Calculated properties

PBEsol run on Fe2RuNi [No. 166] finished: density = 9.725 g/cm³, mean distance to the closest neighbouring atom = 2.496 Å, a = 2.558 Å, lattice constant c = 24.55 Å, average distance from the Ru site to its 12 nearest neighbors = 2.564 Å
PBE+D3(BJ) run on In2AlGaSSe3 [No. 156] finished: computed bandgap energy = 0.64 eV
PBEsol run on HfTiW2Mo2 [No. 44] finished: computed bandgap energy = 0.00 eV
GFN1-xTB (tight binding) run on Ga4InAs5 [No. 160] (remark: without LO-TO splitting) finished: top zone-centre optical mode = 256 1/cm
B3LYP run on BVO4 [No. 65] finished: computed E_g^dir = 1.623 eV
r²SCAN+rVV10 run on CaSrHfSnO6 [No. 47] (remark: doubtful) finished: orientationally averaged effective hole mass (harmonic average) = 1.198 m0
HSE06+D3(BJ) run on TiZr3O8 [No. 25], same cell size and shape as HfZr3O8 finished: computed bandgap energy = 3.97 eV
GFN1-xTB (tight binding) run on Bi2Te3 [No. 166], -0.5% biaxial strain parallel to (0001) finished: mean atomic volume = 30.2 Å³ per atom [experimental value: unstrained Bi2Te3 (R-3m): volume = 33.87 Å³/atom (diffraction)]
PBE run on SrCaRu2O6 [No. 121], +2.4% biaxial (001) strain at constant perpendicular cell length finished: mean distance to the closest neighbouring atom = 2.120 Å, minimum distance from Sr to its nearest neighbors = 2.600 Å, maximum first-shell bond length around strontium = 2.810 Å
PBEsol run on YbSiCO [No. 156] finished: E_form = -0.25 eV/atom
r2SCAN run on CdSn5S6 [Pm], -1.5% biaxial strain in the (010) plane finished: effective mass of electrons = 0.42 m0
PBEsol run on ThBi2 [No. 129], under 1 GPa (remark: without LO-TO splitting) finished: top zone-centre optical mode = 122 1/cm
HSE06 run on Pb6PAs3 [No. 166] finished: computed bandgap energy = 0.00 eV
HSE06 run on RbYTiO4 [I4mm] finished: computed bandgap energy = 4.14 eV
PBEsol+U run on Li2TiMoO6 [No. 148] finished: computed bandgap energy = 1.74 eV
r²SCAN+D3(BJ) run on AuSe2NbO7 [No. 63] finished: orientationally averaged effective hole mass (harmonic average) = 2.426 m0